Calculated properties

Within PBEsol, Al3 Ga3 N4 Sb2 (Cm) is found to have a Sb-site bond length averaged over the 4 nearest neighbours of 2.652 Å. Within LDA, Be1 N2 Re1 (P6₃/mmc) is found to have a calculated bandgap of 0.00 eV. Ga8Te3Se3S2 (P3m1) was studied in vdW-DF-cx (remark: doubtful: the gap is so narrow that the bands may be inverted), where its average electron effective mass equals 0.10 mₑ. hexagonal InGaO₃ was studied in PBEsol, where its bulk modulus K equals 186 GPa. Within AM05, PbSO4 (Pmn21) (remark: doubtful) is found to have a directionally averaged hole effective mass (harmonic mean) of 0.807 mₑ. Zr3O (R-3c) was studied in SevenNet-0 (machine-learned potential), where its volume equals 18.3 Å³/atom. In experiments on it, the volume is 17.83 Å³/atom (diffraction). Within PET-MAD-S 1.6 (machine-learned potential), Ta2Nb3VN6 (P3m1) (+1% uniaxial strain along [1-100]) is found to have a volume of 10.6 Å³/atom. Within PET-OMAD-S (machine-learned potential), As1 Si1 V6 (Pm3̄) (remark: without LO-TO splitting) is found to have a highest phonon wavenumber at q = 0 (without LO–TO splitting) of 355 cm^-1. Within PBE, ordered ZnSe₀.₄Te₀.₆ (R3m) (+2% biaxial strain in the (10-10) plane) is found to have a volume of 27.8 Å³/atom. Au1 In1 Ni1 Zr2 (Cmmm) was studied in AM05 (remark: doubtful: it includes the strain energy of another functional's geometry), where its E_f equals -0.56 eV atom⁻¹. Cl1 K1 O3 (Pnma) was studied in r2SCAN, where its lattice parameter a equals 13.09 Å, its b-axis lattice constant equals 5.563 Å, its c-axis lattice parameter equals 4.634 Å, its crystal density equals 2.413 g/cm3, its mean nearest-neighbour (NN) spacing equals 1.750 Å and its smallest first-neighbour distance of chlorine equals 1.489 Å. As measured, Cl1 K1 O3 (Pnma) has a = 13.368, b = 5.582, c = 4.65 Å (296 K, diffraction, on the paper's own axes). As measured, Cl1 K1 O3 (monoclinic, P21/m) has a density of 2.32 g/cm³. Within rigid-ion Morse (force field), ordered Ge₀.₂₅Si₀.₇₅O₂ (P3m1) is found to have a volume of 17.9 Å³/atom. Within r2SCAN, a free-standing 2D crystal of Mo1 S2 is found to have a density of states within about 0.2 eV of the Fermi energy of 0.401 states/eV per atom. Within PBEsol, a free-standing 2D crystal of Ga1 S1 is found to have an ionisation energy of 6.26 eV. Within PBE, F2 Hf1 Mo1 O4 (Pmmm) (remark: doubtful) is found to have an E_f of -2.62 eV atom⁻¹. Within PBEsol, Co7 Pd6 Pt1 (P4/mmm) is found to have a density of states within about 0.4 eV of the Fermi energy of 1.224 states/eV per atom, a spin polarization around the Fermi energy of -71.60 % and a largest atomic spin magnetic moment of 1.884 μ_B.